First-principles data

compound	symmetry	system	theory	remark	calculated energy gap [eV]	experiment
TaNb2C2	Immm	on the lattice of ZrNb2C2	r²SCAN	-	0.00	-
cubic KNaBaSn	F4̄3m	-	TASK	-	1.87	-
monoclinic Ca₂LaTaO₆	C2/m	+1.12% shear strain between [100] and [010]	r2SCAN+D3(BJ)+SOC	-	3.94	-
orthorhombic ordered Ga₀.₅Al₀.₅P₀.₅Sb₀.₅	P222₁	-	HSE06	-	1.06	-
monoclinic Te₂PtS₆	C2/m	-	HSE06+D3(BJ)	-	1.09	-
CuAu-ordered GaAs₀.₅P₀.₅	-	-	MGGAC	-	1.93	GaAs0.5P0.5 (alloy, F-43m): band gap = 2.0 eV (300 K)
rhombohedral MgBeZn₂Te₄	R3m	-2.4% biaxial strain in the (10-10) plane	HISS	-	2.85	-
rhombohedral AgCuAl₂	R3m	-	revTPSS	-	0.00	-
tetragonal MgTl₂SiSe₄	I4̄2m	-1% biaxial strain in the (001) plane	TASK	-	1.81	-
Be2Zn2TeSe3	Pm	-	HSE12	-	2.64	-
orthorhombic PtAuIn	Imma	-	BLYP	-	0.00	-
orthorhombic GaAlNP	P222₁	-	WC	-	0.00	-
tetragonal Cs₂ZnO₂	I4/mmm	-	HSE06	-	3.42	-
LaCuGa2Al	I-4m2	on the lattice of LaAgGa2Al	r²SCAN	-	0.00	-
tetragonal Rb₂TaSBr₅	I4mm	-	HSE06	-	2.78	-
tetragonal FePt₂Zn	P4/mmm	-	PBEsol+DMFT	-	0.00	-
triclinic ordered In₂STe₁.₅Se₀.₅	P1	-	HSE06	-	1.89	-
trigonal BaIrSiO₆	P312	-1% uniaxial strain along [11-20]	HSE03	doubtful	0.72	-
orthorhombic CaAgGa₂Si	Imm2	on the lattice of CaCuGa2Si	AM05	-	0.00	-
rhombohedral Ti₃S₃Se₂Te	R3	+1.2% uniaxial strain along [0001]	HSE06+D3(BJ)	-	0.00	-
tetragonal Mg₂ScAg	P4mm	on the lattice of Mg2ScCu	HSE06	-	0.00	-
cinnabar CdTe	P3₁21	-	HSE06	-	0.99	CdTe (phase not stated): band gap = 1.5 eV (unstressed)
zinc-blende CdSe	F-43m	-0.8% uniaxial strain along [111]	TASK	-	1.91	unstrained CdSe (sphalerite, F-43m): band gap = 1.7 eV (300 K, direct)
monoclinic Na₂LaBiSe₄	P2/m	-	HSE06	-	2.14	-